Simulation summary

At the PBEsol level, AlB2N2P in No. 119 shows a me* of 0.33 mₑ.
At the LDA level, B2NP in No. 156 (biaxially strained by +1.5% in the (0001) plane) shows a me* of 0.41 mₑ.
At the PW91 level, hexagonal La2O2S in P-3m1 shows a me* of 0.97 mₑ.
At the r2SCAN+D3(BJ) level, Zn2CaP2 in No. 164 shows a me* of 0.33 mₑ.
At the r²SCAN level, AlGaP2 in No. 115 (biaxially strained by +2% in the (001) plane, cell otherwise fixed) shows a me* of 0.29 mₑ.
At the PBE+D3 level, delafossite silver indium oxide (biaxially strained by +1.2% in the (0001) plane) shows a me* of 0.31 mₑ.
At the PBEsol level, zinc selenide (biaxially strained by +0.75% in the (001) plane) shows a me* of 0.09 mₑ. When unstrained ZnSe (F-43m) is measured, the electron mass is 0.13 m_e.
According to PBE, AlBN2 in P-4m2 (+1.5% shear strain between [001] and [100]) has a me* of 0.41 mₑ.
At the PBEsol level, Al3P2Sb in No. 119 (biaxially strained by +0.8% in the (001) plane) shows a me* of 0.33 mₑ.
According to PBEsol+D3, B1 sodium hydride has a me* of 0.45 mₑ.
According to PBEsol, zinc-blende cadmium selenide in No. 216 (biaxially strained by +0.5% in the (001) plane) has a me* of 0.05 mₑ. Experiment gives CdSe (F-43m) an electron mass of 0.119 m_e (film, doped, 10.5 nm, 4.2 K, cyclotron resonance).
According to PBEsol, Al2AsSb in No. 115 (at p = 2 GPa) has a me* of 0.15 mₑ.
According to PBE, CaF2 in Fm-3m has a me* of 0.55 mₑ.
According to PBE, AlBNP in P3m1 (-0.5% uniaxial strain along [11-20]) (remark: doubtful) has a me* of 0.27 mₑ.
At the GLLB-SC level, CdPbS2 in P-4m2 (on the lattice of CdHgS2) shows a me* of 0.48 mₑ.
According to LDA, 2H-tin disulfide (biaxially strained by -1.5% in the (0001) plane) has a me* of 0.33 mₑ.